{"formula": "rhombohedral bismuth indate", "sg": "R3̄, #148", "xc": "r2SCAN+rVV10", "magnetization M [μB per atom]": 0.00}
{"formula": "LiGaGe2", "sg": "C2221", "xc": "r²SCAN", "magnetization M [μB per atom]": 0.00}
{"formula": "trigonal Zn₂Mo₃O₈", "sg": "P3m1, #156", "xc": "r²SCAN", "magnetization M [μB per atom]": 0.00}
{"formula": "rhombohedral Cs₂PbSnI₆", "sg": "R3, #146", "xc": "HSE06", "magnetization M [μB per atom]": 0.00}
{"formula": "layered perovskite RbPrTa₂O₇", "sg": "P4/mmm, #123", "xc": "r²SCAN", "remark": "4f moments left out", "magnetization M [μB per atom]": 0.00}
{"formula": "rhombohedral NiNbF₆", "sg": "R3̄, #148", "xc": "GGA-PBE", "magnetization M [μB per atom]": 0.12}
{"formula": "orthorhombic Sr₂Bi₂O₅", "sg": "Pnma, #62", "xc": "r²SCAN", "magnetization M [μB per atom]": 0.00}
{"formula": "cubic Cu₃Tc₄O₁₂", "sg": "Im3̄, #204", "xc": "r²SCAN", "magnetization M [μB per atom]": 0.06}
{"formula": "PaAu2", "sg": "P6/mmm", "xc": "r²SCAN", "magnetization M [μB per atom]": 0.00}
{"formula": "hexagonal RbFe₂O₄", "sg": "P6₃22, #182", "xc": "r2SCAN+U", "magnetization M [μB per atom]": 0.00}
{"formula": "Ni3SnBiS2", "sg": "R-3m", "xc": "r²SCAN", "magnetization M [μB per atom]": 0.00}
{"formula": "monoclinic Ni₂Mn₃F₁₀", "sg": "C2/m, #12", "xc": "r2SCAN+U", "magnetization M [μB per atom]": 0.73}
{"formula": "post-perovskite calcium iridate", "xc": "r²SCAN", "remark": "the magnetic order is undecided", "magnetization M [μB per atom]": 0.00, "expt.": "saturation moment per atom 0.008 μB (polycrystal, 5 K, SQUID magnetometry)"}
{"formula": "orthorhombic Li₅CuS₃", "sg": "Cccm, #66", "xc": "r²SCAN", "magnetization M [μB per atom]": 0.00}
{"formula": "triclinic SeOBrCl₃", "sg": "P1, #1", "xc": "optB86b-vdW", "magnetization M [μB per atom]": 0.00}
{"formula": "monoclinic Bi₂CoHfO₆", "sg": "Pc, #7", "xc": "r2SCAN+U", "magnetization M [μB per atom]": 0.00}
{"formula": "rhombohedral CeMoO₃", "sg": "R3c, #161", "xc": "r2SCAN+U", "magnetization M [μB per atom]": 0.00}
{"formula": "GaAlTe2", "sg": "Pna21", "xc": "r²SCAN", "magnetization M [μB per atom]": 0.00}
{"formula": "tetragonal K₄OCl₂", "sg": "I4/mmm, #139", "xc": "r²SCAN", "magnetization M [μB per atom]": 0.00}
{"formula": "cubic Ca₆Ni₁₆P₇", "sg": "Fm3̄m, #225", "xc": "r²SCAN", "magnetization M [μB per atom]": 0.04}
{"formula": "Zr3ZnN", "sg": "Cmcm", "xc": "r²SCAN", "magnetization M [μB per atom]": 0.00}
{"formula": "hexagonal LiY₂Al₃", "sg": "P6₃/mmc, #194", "xc": "r²SCAN", "magnetization M [μB per atom]": 0.00}
{"formula": "orthorhombic Nd₂Cu₂Cd", "sg": "Cmmm, #65", "xc": "r²SCAN", "remark": "4f moments left out", "magnetization M [μB per atom]": 0.00}
{"formula": "orthorhombic Zn₂InGaTe₄", "sg": "Ama2, #40", "xc": "r2SCAN+rVV10", "magnetization M [μB per atom]": 0.00}
{"formula": "Y2RhPt5", "sg": "P4/mmm", "xc": "GGA-PBE", "magnetization M [μB per atom]": 0.00}
{"formula": "monoclinic trisodium hexafluoroferrate", "sg": "P2₁/c, #14", "xc": "r2SCAN+U", "remark": "the magnetic order is undecided", "magnetization M [μB per atom]": 0.00}
{"formula": "tetragonal Zr₂OsPtSb₂", "sg": "I4̄2d, #122", "xc": "GGA-PBE", "magnetization M [μB per atom]": 0.00}
{"formula": "Cs3Mo2Cl9", "sg": "R3m", "xc": "GGA-PBE", "magnetization M [μB per atom]": 0.00}
{"formula": "NaVWO6", "sg": "P312", "xc": "r²SCAN", "magnetization M [μB per atom]": 0.00}
{"formula": "rhombohedral K₄MgTe₃O₁₂", "sg": "R3̄m, #166", "xc": "r²SCAN", "magnetization M [μB per atom]": 0.00}
{"formula": "hexagonal Pa₂Ru₃Os₃B₄", "sg": "P6/mmm, #191", "xc": "r²SCAN", "remark": "the magnetic order is undecided", "magnetization M [μB per atom]": 0.09}
{"formula": "tetragonal TiOTe", "sg": "P4/nmm, #129", "xc": "r2SCAN+rVV10", "magnetization M [μB per atom]": 0.00}